Computed values

hybrid DFT (HSE06) run on TiTaMoIr (#216), (110) surface, d_slab = 8.9 Å (remark: doubtful: it includes the strain energy of another functional's geometry) finished: surface energy = 3.12 J/m²
DD-RSH-CAM run on chalcopyrite MgSiAs2 (I-42d), Cl substituting for As, 5% Cl finished: calculated widest gap near the Fermi level = 1.671 eV, calculated gap between filled and empty levels = 1.671 eV [experiment: undoped MgSiAs2 (I-42d): band gap 1.83 eV]
DFT (LDA) run on Ti₂PdN (#194), neutral palladium interstitial (Pdᵢ), 32-atom supercell finished: density of states within about 0.4 eV of the Fermi level = 0.746 states/eV per atom
r2SCAN+rVV10 run on Sr₂CaI₆, iodine-site sulfur (S_I) (next to 2 Ca and 1 Sr) in a sheet, 1 of 18 replaced finished: net spin moment of the cell = 1 μB, largest spin moment on one atom = 0.602 μB
r2SCAN+SOC run on La₂Ir₂Cu (#12), lanthanum-site hafnium (Hf_La), 1 of 12 replaced (remark: doubtful: it includes the strain energy of another functional's geometry) finished: substitution energy = 0.38 eV
DFT (LDA) run on CaTlTeI (R3m), sheet, 2 layers finished: cleavage energy = 0.38 J/m²
DFT (LDA) run on CaMgAl (#189), aluminum-site germanium (Ge_Al) (next to 6 Ca and 3 Mg), 1 of 9 replaced (remark: doubtful: it includes the strain energy of another functional's geometry) finished: substitution energy = -1.31 eV
DFT-PBEsol run on InBPAs (#25), neutral antisite phosphorus on the arsenic sublattice (P_As), 32-atom supercell finished: density of states within about 0.4 eV of the Fermi level = 0.136 states/eV per atom
PBEsol+U run on NiTa₂O₆ (nickel tantalate) (#136), nickel-site copper (Cu_Ni), 1 of 4 replaced finished: net spin moment of the cell = 7 μB, largest spin moment on one atom = 1.767 μB
DFT (r2SCAN) run on YRhNiB2C (I-4m2), (100) surface, 3.6 Å film finished: surface energy = 2.26 J/m²
hybrid DFT (HSE06) run on W2Ru2Cu3Ni (Fmmm) finished: density of states within about 0.4 eV of the Fermi level = 0.507 states/eV per atom, shear modulus (Hill average) = 60.67 GPa, Young's modulus (Hill average) = 168.1 GPa, Poisson's ratio (Hill average) = 0.385, longitudinal speed of sound in a polycrystal = 4.990 km/s, transverse speed of sound in a polycrystal = 2.155 km/s
DFT (r2SCAN) run on BaSr₃Cu₂ (#12), (110) surface, d_slab = 12.5 Å finished: density of states within about 0.2 eV of the Fermi level = 0.846 states/eV per atom
PET-MAD-S 1.6 (machine-learned potential) run on EuGe2-type barium disilicide finished: bulk modulus = 49 GPa [experiment: BaSi2 (Pnma): bulk modulus 27.9 GPa]
N12 run on YRuPO (#129) finished: density of states within about 0.4 eV of the Fermi level = 0.290 states/eV per atom
r2SCAN+rVV10 run on ZrW2O8 (Pmn21), neutral W-on-Zr antisite, 44-atom cell, from the pure elements finished: defect formation energy = 5.94 eV
r2SCAN-L run on NbW (#38) finished: calculated band gap = 0.00 eV